{"compound": "rhombohedral beta-CuCNS", "method": "GGA-PBEsol", "εs": 6}
{"compound": "trigonal BaSr₂Sb₂", "space_group": "P3̄m1", "method": "r²SCAN", "lowest ω_opt(Γ) (< 0 if imaginary) [cm⁻¹]": 63.84}
{"compound": "Sn3InO", "space_group": "Pm-3m", "system": "-2% biaxial strain in the (001) plane", "method": "HSE", "DOS within ~0.2 eV of EF [states/eV per atom]": 0.400, "average of the two in-plane principal stresses (tension taken as positive) [GPa]": -2.594}
{"compound": "monoclinic CuGaBr₄", "space_group": "C2", "method": "HSE", "volume per atom [A^3/atom]": 33}
{"compound": "monoclinic Na₂LaBiTe₂S₂", "space_group": "P2/m", "method": "PET-OMat-S (machine-learned potential)", "bulk modulus B [GPa]": 30}
{"compound": "WC-type molybdenum phosphide", "method": "WC", "volume per atom [A^3/atom]": 14, "observed": "volume 14.35 Å³/atom (diffraction)"}
{"compound": "rhombohedral Bi₆O₈S", "space_group": "R3̄", "method": "AM05", "remark": "doubtful", "harmonic mean of the directional hole effective masses [m_e]": 1.662}
{"compound": "trigonal Hf₂NbSe₂Te₄", "space_group": "P3m1", "system": "+1.5% uniaxial strain along [11-20]", "method": "HSE12s", "DOS within ~0.2 eV of EF [states/eV per atom]": 0.322}
{"compound": "tetragonal CaAgZnSi₂", "space_group": "I4̄m2", "method": "PET-OMat-S (machine-learned potential)", "bulk modulus B [GPa]": 72}
{"compound": "orthorhombic Cs₂KNaOAt₂", "space_group": "Immm", "method": "SG4", "volume per atom [A^3/atom]": 39}
{"compound": "tetragonal cadmium diarsenide", "space_group": "I4₁22", "system": "-3% biaxial strain in the (001) plane, other dimensions held", "method": "GGA-PBEsol", "average nearest-neighbor distance ⟨dNN⟩ [Å]": 2.510, "shortest As–neighbor distance in the first coordination shell [Å]": 2.446, "longest As–neighbour distance in the first coordination sphere [Å]": 2.639}
{"compound": "trigonal ZrMo₃S₆Te₂", "space_group": "P3m1", "method": "rVV10", "remark": "without LO-TO splitting", "ω_max(Γ) [cm⁻¹]": 405}
{"compound": "tetragonal Pd₂Au₂Zn", "space_group": "I4/mmm", "method": "HSE", "remark": "without LO-TO splitting", "ω_max(Γ) [cm⁻¹]": 211}
{"compound": "Al2HfZn3", "space_group": "P4/mmm", "method": "MS1", "DOS within ~0.2 eV of EF [states/eV per atom]": 0.397}
{"compound": "Zr3VO", "space_group": "Pm-3m", "method": "HSE", "lowest ω_opt(Γ) (< 0 if imaginary) [cm⁻¹]": 161.9}
{"compound": "monoclinic ordered SrCd₂Al₀.₅In₀.₅Si", "space_group": "C2", "system": "at 1 GPa", "method": "DFT-LDA", "DOS within ~0.2 eV of EF [states/eV per atom]": 0.231}